First-principles data

## B1 AlN, +0.8% isotropic strain within the (111) plane
r2SCAN results
remark: without LO-TO splitting
top optical phonon: 457 cm⁻¹
measured: AlN (F-43m): highest zone-centre phonon = 646 cm⁻¹ (film, infrared spectroscopic ellipsometry)